DFT results

compound	symmetry	case	expt.	functional	result
Pd5Te	C2/m	(010)-oriented surface, 7.9 Å slab	-	PET-OMat-S (machine-learned potential)	surface energy γ 1.31 J m⁻²
Sn2Pt2NbSc	Pmn2_1	-	-	DFT (PBEsol)	ΔEf -0.86 eV/atom
Ta8Mo	I4/mmm	-	-	DFT (PBEsol)	compression modulus 216 GPa
ZnMgLi2N2	R3m	(11-20)-oriented surface, 3.5 Å slab	-	DFT (PBEsol)	E_vac − E_CBM 2.34 eV
La4Ge2As	I-42d	Sb(As), substitution level 1/4	-	SevenNet-l3i5 (machine-learned potential)	substitution energy 0.55 eV
SrRhIrGe2	F222	-	-	MACE-MPA-0 (machine-learned potential)	volume per atom 19.7 Å3/atom
Y2SrO4	Cmcm	-	Y2SrO4 (Pnma): band gap 6.1 eV (vacuum-ultraviolet reflectance)	DFT (PBEsol)	calculated energy gap 3.06 eV
Bi2UO6	P-3m1	(11-20)-oriented surface, 7.8 Å slab	-	DFT (PBEsol)	IP 5.39 eV